First-principles data

formula & symmetry & case & method & result & measured \\
\hline
W2IrPt & Pmm2 & - & r2SCAN meta-GGA & density of states within about 0.2 eV of the Fermi energy 0.448 states/eV per atom; average vF 5.832 10⁵ m/s; Voigt–Reuss–Hill shear modulus 191.6 GPa; Young's modulus (Voigt–Reuss–Hill average) 484.2 GPa; polarization-averaged intraband plasma energy 5.503 eV; ρ0λ averaged over transport directions 10.41 10⁻¹⁶ Ω m² & - \\
CaMg2As2 & P-3m1 & at 1 GPa & GGA-PBEsol & V/N 22.5 A^3/atom & CaMg2As2 (P-3m1) at ambient pressure: volume = 23.26 Å³/atom (diffraction) \\